First-principles data

C20H12F2N4O4 [No. 9] by HSE06+D3(BJ) (remark: doubtful: the cells may differ in a second way, such as a distortion that only some of them made, so their differences needn't come from the stated change) => calculated band gap 2.3 eV
cesium thallium chloride (Cs2TlCl3) [No. 71] by CAM-B3LYP => calculated band gap 7.9 eV
hafnium niobium germanide (Hf2Nb2Ge3) [No. 12] by DFT-PBEsol => calculated band gap 0.0 eV
Ag3PS4 (silver thiophosphate) [No. 215] by hybrid DFT (HSE06) => calculated band gap 1.1 eV [expt.: Ag3PS4 (Pmn21): optical gap = 2.43 eV (at room temperature, by diffuse reflectance)]
ordered Ba0.25Ca0.75Se [No. 139] by hybrid DFT (HSE06) => calculated band gap 2.9 eV
ytterbium bismuth oxide (YbBiO4) [No. 141], using the YbVO4 cell parameters by DD-r2SCANH (remark: 4f levels left out) => calculated band gap 3.1 eV
W-Au compound W3Au [No. 223] by v2-sregTM => calculated band gap 0.0 eV
MnN (manganese mononitride) [No. 139], -2% equibiaxial strain in (100) by hybrid DFT (HSE06) => calculated band gap 0.0 eV
C10H8As3O6V [No. 5] by r2SCAN+D3(BJ) => calculated band gap 1.9 eV
indium tin oxide (InSnO3) [No. 162] by DD-r2SCANH => calculated band gap 3.0 eV
Mn-Rh-Ni-Ga compound MnRhNiGa [No. 47] by hybrid DFT (HSE06) => calculated band gap 0.0 eV
HfMnAu6 [C2/m], +3.6% uniaxial strain along [010], other dimensions held by PBEsol+DMFT => calculated band gap 0.0 eV
Ag-Cu-Sn compound Ag2CuSn2 [No. 139] by vdW-DF3-opt1 => calculated band gap 0.0 eV
Mn4HgS4Te [No. 8], using the Cd4HgS4Te cell parameters by DFT-PBEsol => calculated band gap 0.2 eV
BeHgSi2As4 [No. 82] by hybrid DFT (HSE06) => calculated band gap 1.7 eV
magnesium lead tin telluride (MgPb3SnTe5) [No. 160], R3m ordered phase, 29% dissimilar pairs by hybrid DFT (HSE06) => calculated band gap 0.9 eV
ordered KAlS1.5Te0.5 [No. 5], using the Ag2Al2S3Te cell parameters by N12-SX => calculated band gap 3.5 eV
chromium vanadium tungsten nitride (Cr2VWN4) [No. 156] by SCAN => calculated band gap 0.0 eV
ZrPt4S7Se3 [P3m1] by rev-vdW-DF2 => calculated band gap 0.0 eV
Ba6Ni5O15 [R32] by DFT-PBEsol => calculated band gap 0.0 eV
Yb4P2O [I4/mmm] by hybrid DFT (HSE06) (remark: 4f levels left out) => calculated band gap 1.7 eV
Li4H16Sb3PC4O12 [No. 1] by HISS => calculated band gap 6.0 eV
ordered Ta0.5Nb0.5W0.5Mo0.5 [No. 99] by LAK => calculated band gap 0.0 eV
Al2Se3 (aluminum selenide) [No. 109] by DD-r2SCANH => calculated band gap 4.2 eV [expt.: Al2Se3 (wurtzite, P63mc): band gap = 3.1 eV (298 K)]